- monoclinic Pt₂TaTe₆ (#12): rev-vdW-DF2 volume 26.9 Å³/atom
- cubic TaIrCu₄ (#216): DFT-HSE06 volume 12.7 Å³/atom
- orthorhombic NiCuAl (#74), at p = 1.5 GPa: rVV10 volume 12.7 Å³/atom
- tetragonal Sr₄Pb₃O₁₀ (#139): SevenNet-0 (machine-learned potential) volume 16.2 Å³/atom
- rhombohedral ScTi₂MnO₆ (#146): DFT-PBEsol (remark: doubtful) volume 10.6 Å³/atom
- trigonal Ru₇Rh₂Ni (#156), -1.5% isotropic strain within the (0001) plane: HISS volume 12.6 Å³/atom
- monoclinic ordered LiGaSe₁.₅Te₀.₅ (#5): DFT-PBEsol volume 24.5 Å³/atom
- rhombohedral LiLa₂FeO₆ (#148), -1.5% axial strain in the [0001] direction: DFT-HSE06 (remark: not the ground state) volume 11.1 Å³/atom
- hexagonal UIrAl (#189): SevenNet-l3i5 (machine-learned potential) volume 18.9 Å³/atom
- orthorhombic CaMg₂Ir (#63), +0.5% isotropic strain within the (001) plane: DFT-PBEsol volume 21.7 Å³/atom
- hexagonal manganese diboride (#191), -1.2% axial strain in the [0001] direction: DFT-r2SCAN volume 7.8 Å³/atom [measured: unstrained MnB2 (P6/mmm): volume = 7.92 Å³/atom (diffraction)]
- HfZrNb2Ga2 (P4/mmm): DFT-PBEsol volume 18.2 Å³/atom